Cu2RbS4V in Ama2, orthorhombic by PBEsol -> volume per atom 22.0 Å3/atom; vs measured: volume 22.71 Å³/atom (293 K, diffraction)
S3Se5W4 in P3m1, trigonal by rVV10 -> volume per atom 20.3 Å3/atom
O2Rb2Zn in I4/mmm, tetragonal by LDA -> volume per atom 20.5 Å3/atom; vs measured: O2Rb2Zn (P21/c): volume 21.15 Å³/atom (diffraction)
AlGa3N4 in Amm2, orthorhombic by PBEsol -> volume per atom 11.6 Å3/atom
CdGa2 in I4_1/amd, tetragonal by HISS -> volume per atom 20.3 Å3/atom
AsC2SeTi4 in P-6m2, hexagonal by PET-MAD-S 1.6 (machine-learned potential) -> volume per atom 13.4 Å3/atom
Ag2O4SiZn in I-42m, tetragonal by SevenNet-0 (machine-learned potential) -> volume per atom 13.4 Å3/atom; vs measured: Ag2O4SiZn (Pc): volume 12.98 Å³/atom (diffraction)
LaNbO4 in F-43m by r2SCAN+D3(BJ)-ATM -> volume per atom 35.7 Å3/atom; vs measured: LaNbO4 (C2/c): volume 13.85 Å³/atom (diffraction)
Bi2GeTe4 in R-3m, rhombohedral, at 1.5 GPa by rev-vdW-DF2 -> volume per atom 31.3 Å3/atom; vs measured: Bi2GeTe4 (R-3m) at ambient pressure: volume 29.61 Å³/atom (diffraction)
As4HgSn2Zn in I-4, tetragonal by HSEsol -> volume per atom 26.1 Å3/atom
BCuHgS4Zn in I-4, tetragonal by PBEsol -> volume per atom 17.4 Å3/atom
GeSi4 in I-4m2, tetragonal, at 1.5 GPa by MS1 -> volume per atom 20.3 Å3/atom